First-principles data

TbPm2Cs3Se6 [C2/m] / r2SCAN+rVV10 / Tb–Se nearest-neighbor distance 2.90 Å / Pm–Se nearest-neighbor distance 2.95 Å / Cs–Se nearest-neighbor distance 3.56 Å
BiSr3NaO6 [R-3c] / r²SCAN / pressure derivative of the band gap 49.6 meV/GPa / calculated change in band gap per unit volumetric strain -4.30 eV / calculated volume deformation potential of the minimum direct band gap -4.31 eV / incompressibility K 86.7 GPa
Ca3B2N4 [Immm] / HSE / calculated minimum direct band gap 2.67 eV / calculated Eg^SOC 2.52 eV
CaMoSbO6 [C2/c] / HSE / calculated minimum direct band gap 1.87 eV
Mn8VHf3 [P3m1] / r²SCAN / number of 5d electrons per hafnium atom in filled states 3.3 / occupied Hf 5d band centre relative to EF -2.01 eV / number of 3d electrons per vanadium atom in filled states 3.8 / occupied V 3d band centre relative to EF -1.48 eV / number of 3d electrons per manganese atom in filled states 5.7 / occupied Mn 3d band centre relative to EF -2.85 eV
Cu2SrOSe [Cmcm] / r²SCAN / average Bader volume per Sr atom 17.1 Å^3 / average Bader volume per Cu atom 13.0 Å^3 / average Bader volume per O atom 14.2 Å^3 / average Bader volume per Se atom 22.7 Å^3
AlH3 [Pnnm] / r2SCAN + SOC / Eg (r2SCAN+SOC) 3.86 eV [observed: AlH3 (R-3c): optical gap = 3.72 eV (powder, UV-vis diffuse reflectance absorption edge)]
Ti6VBi [Amm2] / r²SCAN / maximum spin moment within an atomic sphere 1.96 μB